First-principles data

formula	space group	case	expt.	method	remark	result
Al1 As1 Ga4 P1 Sb3	P1	P1-type order, 80% pairs of dissimilar atoms	-	PBE	-	ΔHf -0.23 eV per atom
rhombohedral BiAlO3	R3c	ε_[0001] = +2.4%, uniaxial	-	PW91	-	computed Eg^dir 3.101 eV
C3 Pb1	P-4m2	using the GeC3 cell parameters	-	PBE	-	density of states within about 0.2 eV of the Fermi energy 0.037 states/eV per atom; C11 621.6 GPa; C12 309.2 GPa; C13 419.1 GPa; C33 707.7 GPa; C44 -43.83 GPa
Mg3ZnSi2O8	Pmc21	-	-	PBEsol	-	average volume per atom 10.4 Å³ per atom
Cu1 F8 Na4 Pd1	P-1	+1.2% (001) biaxial strain	-	r2SCAN	-	magnetic moment 0.07 μ_B/atom
Co2 Ni1 Si6	I4/mmm	uniaxially strained by +2% along [100], zero transverse strain	-	BLYP	-	computed band gap 0.00 eV
Fe5 W3	Im-3m	-	-	PET-OMat-S (machine-learned potential)	without LO-TO splitting	top zone-centre optical mode 249 cm^-1
In1 La1 Sb1	I41md	-	-	r2SCAN	-	density of states within about 0.2 eV of the Fermi energy 0.381 states/eV per atom
Co1 In3 Lu2	P63/mmc	-	-	PBEsol	-	magnetic moment 0.02 μ_B/atom
C3 Nb2 Ta1	P-3m1	using the TaNb2N3 cell parameters	-	LDA	-	density of states within about 0.2 eV of the Fermi energy 0.328 states/eV per atom
S1 Sb2 Te2	R3m	-	-	PBE+D3(BJ)	-	crystal density 6.200 g/cc; mean distance to the closest neighbouring atom 2.899 angstrom; unit cell dimension a 4.145 angstrom; lattice parameter c 28.66 angstrom; mean first-shell distance at the Sb site 2.962 angstrom
Cs2 I6 Te1	Fm-3m	ε_[111] = +1%, uniaxial	unstrained Cs2 I6 Te1 (K2PtCl6 type, Fm-3m): density 4.83 g/cm³ (calculated from X-ray cell, X-ray powder diffraction); unstrained Cs2 I6 Te1 (cubic, Fm-3m): a = 11.72 Å	PBEsol	-	unit cell dimension a 11.63 angstrom; crystal density 4.875 g/cc; mean distance to the closest neighbouring atom 3.192 angstrom; shortest Te–neighbor distance in the first coordination shell 2.934 angstrom; maximum first-shell bond length around tellurium 2.934 angstrom; average transverse strain -0.212 %
rock-salt LiH	-	ε_[110] = +1.5%, uniaxial	unstrained LiH (Fm-3m): volume 8.45 Å³/atom (diffraction)	PBE	-	average volume per atom 8.1 Å³ per atom
Ir4 K1 O8	I4/m	-3% (001) biaxial strain	unstrained Ir4 K1 O8 (I4/m): volume 12.23 Å³/atom (110 K, diffraction)	PET-OMAD-S (machine-learned potential)	-	average volume per atom 11.4 Å³ per atom
ordered Mg0.25Zn0.75O	I-42m	-3% (100) biaxial strain	-	r2SCAN	-	average volume per atom 11.6 Å³ per atom
Ca1 Hf2 O6 Sr1	P4/mmm	-	-	MACE-MPA-0 (machine-learned potential)	-	average volume per atom 14.0 Å³ per atom
As4 Ca4 Ga1 Li1	Cm	ε_[001] = +2.4%, uniaxial	-	PET-OMat-S (machine-learned potential)	-	average volume per atom 24.9 Å³ per atom
Se	P21/c	-	band gap 1.74 eV (β)	r2SCAN	-	computed Eg^dir 1.501 eV
ordered GaTe0.5Se0.5	P3m1	+1.6% (0001) biaxial strain, out-of-plane dimension fixed	GaTe0.5Se0.5 (alloy, monoclinic, C2/m): band gap 1.8 eV (nanostructure, photoluminescence)	GW (G0W0@PBE)	-	computed band gap 0.66 eV
Ca2 O6 Ru1 Ti1	P4/mmm	-	-	PBE	doubtful	degree of spin polarisation around EF 24.68 %; largest local spin magnetic moment μ_spin 0.376 μB
Al3 As2 Sb1	P3m1	+1.5% (10-10) biaxial strain	-	LDA	-	mh* (harmonic average over directions) 0.227 m0; strain energy per atom 4.572 meV/atom; average in-plane stress (tensile positive) 1.977 GPa
quartz-type GaPO4	-	+2.4% (0001) biaxial strain	-	LDA	-	me* 0.50 m0
Al2 Co1 Ru1	Fm-3m	-	-	PBEsol	-	average volume per atom 12.3 Å³ per atom
rock-salt SnP	Fm-3m	-	-	PBE	-	average volume per atom 22.4 Å³ per atom
Cr7 Si2 Tm3	P63/mmc	-	-	PBE	-	average volume per atom 15.4 Å³ per atom
Al1 Co4 Cu1 Se8	F-43m	ε_[111] = -1.5%, uniaxial	-	GLLB-SC	doubtful: the k-points may have missed a band edge, or a crossing of bands	computed band gap 0.29 eV
B1 NaF	-	P = 4 GPa	NaF (villiaumite, Fm-3m) at ambient pressure: melting point 992 °C	r2SCAN	-	melting point 1704 K
Au	Fm-3m	-	volume 16.96 Å³/atom (diffraction)	PET-OMat-S (machine-learned potential)	-	average volume per atom 17.9 Å³ per atom
Al1 Hf2 O7 Sc1	C2	-	-	RPBE	doubtful: it includes the strain energy of another functional's geometry	ΔHf -3.14 eV per atom
Al1 Co1 Ni1 Ti1	P4mm	-	-	PBE	-	ΔHf -0.52 eV per atom
β-NaFeO2-type ZnGeN2	-	ε_[010] = +3%, uniaxial	ZnGeN2 (Pna21): a = 5.467, b = 6.446, c = 5.191 Å (powder XRD, on the paper's own axes)	PBE	-	unit cell dimension a 5.457 angstrom; b-axis length 6.690 angstrom; lattice parameter c 5.222 angstrom; crystal density 5.783 g/cc; mean distance to the closest neighbouring atom 1.931 angstrom; shortest Zn–neighbor distance in the first coordination shell 2.069 angstrom
Nb4AsP3	C2	-1% biaxial strain in the (001) plane	-	LDA	doubtful	density of states within about 0.2 eV of the Fermi energy 0.105 states/eV per atom